Within r2SCAN, SrLaPt₂Si₂ [Imm2] is found to have a volume of 22.4 Å³ per atom.
Within r2SCAN, Ag₂GeS₃ [Cmc2₁] is found to have a volume of 22.4 Å³ per atom. As measured, it has a volume of 22.06 Å³/atom (diffraction).
PaTe [Pm3̄m] was studied in r²SCAN+rVV10, where its volume equals 26.6 Å³ per atom.
CsAlTe₂ [I4̄2d] was studied in HSE06, where its volume equals 40.3 Å³ per atom.